According to HSEsol, Zr3HfO8 (C2/m) has a calculated lowest direct band-gap energy E_dir of 5.201 eV.
At the GGA-PBEsol level, Al3CuNi2 (P4mm) ([001] axis strained uniaxially by +1.6%) shows a density of states N(E) averaged over approximately E_F ± 0.2 eV of 0.348 states/eV per atom, a strain energy E_s of 1.335 meV atom⁻¹ and a uniaxial stress (tension positive) of 2.223 GPa.
According to DFT-LDA, ReMoS4 (P-3m1) has a formation energy of -0.94 eV/atom.
According to DFT-LDA, Mo2SSe3 (Imm2) has a directionally averaged hole effective mass (harmonic mean) of 0.828 m0.
At the GGA-PBE level, Cr2VO6 (P-421m) (remark: doubtful: it includes the strain energy of another functional's geometry) shows an energy relative to the ordered P42/mnm structure of -1.669 meV atom⁻¹.
At the GGA-PBEsol level, ZrHg3 (Pm-3m) shows a volume per atom of 20.9 Å3/atom. As measured, it has a volume of 20.79 Å³/atom (diffraction).
At the PET-MAD-S 1.6 (machine-learned potential) level, ScAgKCsCl6 (P4/nmm) shows a lowest zone-center optical phonon frequency (negative if imaginary) of -38.76 cm^-1.
At the RPBE level, Ti3ZrO8 (Cmmm) (applied [100]–[010] shear of +4.5%) shows a directionally averaged hole effective mass (harmonic mean) of 3.590 m0, a strain energy E_s of 2.796 meV atom⁻¹ and a shear stress of 1.807 GPa.